Computed values

At the r2SCAN level, GeOF2 [Pna21] shows a mean atomic volume of 15 Å³ per atom. At the r²SCAN+rVV10 level, Ni₃GaTe₂ [R3m, #160] shows a mean atomic volume of 18 Å³ per atom. At the vdW-DF-cx level, BiScO₃ [R-3, #148] shows a mean atomic volume of 14 Å³ per atom. When BiScO3 (C2) is measured, the volume is 13.73 Å³/atom (diffraction). At the r2SCAN level, TiVO3 [R-3] shows a mean atomic volume of 10 Å³ per atom. According to HSE06, ScAlCO [R-3m, #166] has a mean atomic volume of 12 Å³ per atom. In the lab, it shows a volume of 11.55 Å³/atom (293 K, diffraction). According to r²SCAN+rVV10, LaO(O₃) [Pmn2₁, #31] has a mean atomic volume of 14 Å³ per atom. According to r²SCAN+rVV10, diamond (C) has a mean atomic volume of 6 Å³ per atom. As measured, it has a volume of 5.67 Å³/atom (293 K, diffraction). At the r2SCAN level, Mg₃Ga₂B₁₀ [P6/mmm, #191] shows a mean atomic volume of 9 Å³ per atom. According to r2SCAN, KNa3CaFe3(PO4)4 [Pm] has a mean atomic volume of 12 Å³ per atom. According to r²SCAN+rVV10, Li₂BaNb₄O₈ [P2₁/m, #11] has a mean atomic volume of 12 Å³ per atom. According to r2SCAN, Ag₃PS₄ [I-42m, #121] has a mean atomic volume of 22 Å³ per atom. Experimentally, Ag3PS4 (Pmn21) has a volume of 21.32 Å³/atom (diffraction). According to HSE06+D3, Ag2ZnSiTe4 [I-4] has a mean atomic volume of 28 Å³ per atom. According to r2SCAN, LaCuW₂O₈ [P-1, #2] has a mean atomic volume of 14 Å³ per atom. In the lab, LaCuW2O8 (P-1) shows a volume of 13.50 Å³/atom (diffraction). At the r2SCAN level, SrB₄O₇ [Pmn2₁, #31] shows a mean atomic volume of 8 Å³ per atom. When it is measured, the volume is 8.37 Å³/atom (diffraction). At the r2SCAN level, Ta₂Tc₅Ge₂ [P3m1, #156] shows a mean atomic volume of 15 Å³ per atom. According to r2SCAN, L12 ZrIr3 [Pm-3m] has a mean atomic volume of 15 Å³ per atom. Experiment gives it a volume of 15.29 Å³/atom (diffraction). According to r2SCAN, Dy₂Ni₃P₃O [P4/nmm, #129] has a mean atomic volume of 14 Å³ per atom. At the r2SCAN level, Cu₆Ge₁₉O₃₂ [P2/m, #10] shows a mean atomic volume of 10 Å³ per atom. According to r²SCAN+U, Cs3CuO3 [Pbca] has a mean atomic volume of 23 Å³ per atom. At the PBEsol level, NbW₃C₃ [Pm-3m, #221] shows a mean atomic volume of 11 Å³ per atom. At the PBEsol level, AcIn₃ [Pm-3m, #221] shows a mean atomic volume of 28 Å³ per atom. According to r2SCAN, AgHg₃ [P-6m2, #187] has a mean atomic volume of 22 Å³ per atom. At the r2SCAN level, PmCu₂BS₄ [Ama2, #40] shows a mean atomic volume of 17 Å³ per atom. According to r2SCAN, CrB-type HfAl has a mean atomic volume of 19 Å³ per atom.